Calculated properties

SevenNet-l3i5 (machine-learned potential) predicts that MoCo2 [Cmcm] (remark: without LO-TO splitting) has a highest phonon wavenumber at q = 0 (without LO–TO splitting) of 267 1/cm.
HSE06 gives the (100) surface plane of CaAg2Ge2 [I4/mmm] (8.6 Å film) (remark: doubtful) a vacuum work function of 3.9 eV.
PBEsol+U gives the (010) surface plane of NbVO5 [P21/m] (7.4 Å film) an E_vac − E_CBM of 4.6 eV.
HSE06 predicts that a Nb_Ti center in Ti3Pd [Pm-3n] (1 in 24) has an energy of substitution of 0.0 eV.
BLYP gives the (11-20) surface plane of CrMo2CN2 [P-6m2] (4.2 Å film) (remark: doubtful: it includes the strain energy of another functional's geometry) a specific surface energy of 2.2 J/m2.
r²SCAN gives Hf3N2O3 [Cm] a lattice parameter along the a axis of 10.42 Å, a lattice parameter b of 4.026 Å and a c-axis lattice parameter of 10.49 Å.
vdW-DF2 predicts that the (110) surface plane of Hf2Nb2Zn [I4/mmm] (4.7 Å film) has a DOS within ~0.2 eV of EF of 1.121 states/eV per atom.
SOGGA gives the (11-20) surface plane of Mg2Zn3Se4Te [R3m] (8.2 Å film) an E_vac − E_CBM of 3.6 eV.
GGA-PBEsol predicts that BaCaZnBi2 [Cmc21] has a volume of 32 Å3/atom.
r²SCAN gives a V_In^{0} center (9-fold site) in RhIn5 [I4/mcm] (24-atom cell) a mean outward relaxation of the nearest neighbours around the defect of -0.164 Å and a maximum host-atom displacement of 1.430 Å.
optB88-vdW predicts that a V_Se^{0} center (site 3 of 7) in TiPt3SSe7 [Cm] (24-atom cell, from the pure elements) (remark: doubtful: it includes the strain energy of another functional's geometry) has a defect formation energy of 1.6 eV.
HSE06 predicts that a slab model of the (11-20) surface of TiAuAl (about 11 Å thick, with Ga for the outermost Al) has a net magnetization of 0.3 μB/atom.
r²SCAN predicts that Na substituting for Rb in Rb2MnSe2 [Ibam] (1 in 12) (remark: not the ground state) has a net spin magnetic moment per cell of 30 μB and a maximum spin magnetic moment on a single atom of 4.442 μB.
GGA-PBEsol gives the (11-20) surface plane of Y2Cu2GeSn [P3m1] (8.7 Å film) (remark: doubtful) a DOS within ~0.2 eV of EF of 0.384 states/eV per atom.
GGA-PBEsol predicts that the (11-20) surface plane of RuIr3 [R-3m] (12.1 Å film) has a vacuum work function of 4.9 eV.
WC predicts that the (010) surface plane of Mo3GeSi5 [Imm2] (9.6 Å film) has a DOS within ~0.2 eV of EF of 0.520 states/eV per atom.
optB88-vdW predicts that Sr2NiSbO6 [Fm-3m] has a DOS within ~0.4 eV of EF of 0.334 states/eV per atom.
GGA-PBEsol predicts that a Sn_Ge center (next to 4 Si) in SiGe [Imm2] (1 in 16) has an energy of substitution of 0.4 eV.
HSE06 predicts that Hf2Ge [P-62m] has a DOS within ~0.4 eV of EF of 0.351 states/eV per atom.
GGA-PBEsol gives a B_As^{0} center (site 7 of 8) in Ga6AlBAs8 [Pm] (32-atom cell, from the pure elements) (remark: doubtful) a defect formation energy of 2.5 eV.
r²SCAN gives Sc4SbBi3 [P2/c] a DOS within ~0.4 eV of EF of 0.175 states/eV per atom.
HSE06 predicts that the (11-20) surface of HgIn4As4Se [R3m] (8.6 Å film) has a calculated band gap of 1.5 eV.
r²SCAN+rVV10 gives a V_Te^{0} center (site 4 of 5) in Mg2Cd4SeTe5 [Pmm2] (24-atom cell, from the pure elements) a defect formation energy of 3.1 eV.
GGA-PBEsol predicts that a slab model of the (010) surface of Y2GeAs (about 11 Å thick (on the ordered crystal's own axes), with Lu for the outermost Y) has a vacuum work function of 4.2 eV.
r²SCAN+D3(BJ)-ATM predicts that the (110) surface plane of monoclinic zirconium dioxide (7.3 Å film) has an E_vac − E_VBM of 6.2 eV.
In experiments on ScCo2Sn (Fm-3m), the volume is 14.81 Å³/atom (diffraction). r²SCAN gives ScCo2Sn [P4/mmm] a volume of 15 Å3/atom.
GGA-PBEsol gives the (110) surface plane of Rb2PdCl3I [Amm2] (6.2 Å film) an E_vac − E_VBM of 5.3 eV.
GGA-PBEsol predicts that the (11-20) surface plane of Hf2CSn [R3m] (9.9 Å film) has a vacuum work function of 3.6 eV.
In the lab, Ga4PAs3 (alloy, F-43m) shows a band gap of 1.72 eV (film, photoluminescence). EV93 gives Ga4PAs3 [P3m1] a calculated largest energy gap near the Fermi level of 0.999 eV and a calculated HOMO-LUMO gap of 0.999 eV.
r²SCAN+SOC predicts that Ca2Mg3La [P4/mmm] has a ΔEf of -0.1 eV/atom.
MS-B86bl predicts that a V_Al^{0} center in LiAlO2 (lithium aluminum oxide) [I41/amd] (40-atom cell, from the pure elements) has a defect formation energy of 11.5 eV.
GGA-PBEsol gives a V_Ge^{0} center (site 3 of 3) in Ge5Se6 [C2/m] (33-atom cell) a DOS within ~0.4 eV of EF of 0.439 states/eV per atom.